Calculated properties

* SnHgZn2S4 (I-42m), -1% biaxial strain in the (001) plane: r²SCAN (remark: doubtful) mean electron mass 0.66 m_e
* Lu2S3 (R-3m), on the lattice of Sc2S3: r²SCAN+D3(BJ) onset of strong absorption (10 per μm) 2.917 eV, reflectance at 589 nm 23.51 %, refractive index at 589 nm 2.883, extinction coefficient at 589 nm 0.000, refractive index at 193 nm 2.098, extinction coefficient at 193 nm 1.366
* wolframite-type MnMoO4: LC-ωPBE calculated band gap 6.52 eV
* orthorhombic perovskite SrSnO3 (Pnma, no. 62): r²SCAN volume 13.3 Å³/atom; vs experiment: volume 13.07 Å³/atom (diffraction)
* InGa3PSb3 (Amm2), -1.5% biaxial strain in the (100) plane: TASK calculated smallest direct gap 0.696 eV
* Au5Sn (P2/m, no. 10): r²SCAN elastic Debye temperature 112.7 K
* CsPbBr3 (P4/mbm), +1.2% biaxial strain in the (001) plane: HSE calculated band gap 2.58 eV
* Ta2NbWSe8 (Pmm2), +4.5% biaxial strain in the (010) plane, other dimensions held: r²SCAN+rVV10 mean distance to the nearest neighbour 2.606 Å, shortest distance from Ta to its first shell of neighbours 2.596 Å, longest distance from Ta to its first shell of neighbours 2.653 Å
* C40 TiSi2 (P6222): HSE volume 13.9 Å³/atom; vs experiment: TiSi2 (Fddd): volume 14.14 Å³/atom (diffraction)
* MgPt4PdSb (P4/mmm, no. 123), -1.5% biaxial strain in the (001) plane: r²SCAN lattice constant a 3.903 Å, lattice constant c 7.681 Å, density 14.65 g/cm³, mean distance to the nearest neighbour 2.704 Å, shortest distance from Sb to its first shell of neighbours 2.682 Å, longest distance from Sb to its first shell of neighbours 2.682 Å
* YTaN2O (P4mm, no. 99): r²SCAN energy of formation -2.08 eV/atom
* V5RuGe2 (P-4m2, no. 115), -0.8% uniaxial strain along [100]: MACE-MPA-0 (machine-learned potential) volume 13.2 Å³/atom
* Mg2Cd3ZnS6 (P2/m): WC calculated smallest direct gap 0.868 eV
* rock-salt LaP (Fm-3m): GGA-PBEsol density of states within about 0.2 eV of the Fermi level 0.129 states/eV per atom
* AgCuSe6 (C2/m, no. 12), +1% biaxial strain in the (100) plane: rev-vdW-DF2 density of states within about 0.2 eV of the Fermi level 0.352 states/eV per atom, energy relative to the unstrained cell 0.661 meV/atom, mean in-plane stress, positive in tension 0.444 GPa
* Li2MnTeO6 (R3, no. 146), spins parallel: GAM net moment 0.30 μB/atom